{"formula": "Magnéli phase Ti4O7", "xc": "revPBE+D3", "lattice constant a [Å]": 5.565, "lattice constant b [Å]": 6.880, "lattice constant c [Å]": 7.107, "cell angle α [degrees]": 64.39, "cell angle β [degrees]": 71.45, "cell angle γ [degrees]": 75.36, "lab value": "a = 5.593 Å (X-ray diffraction, on the paper's own axes)"}
{"formula": "NaCl-type NaBr", "xc": "PBE", "lattice constant a [Å]": 6.033, "lab value": "a = 5.977 Å (NaCl structure, 299 K)"}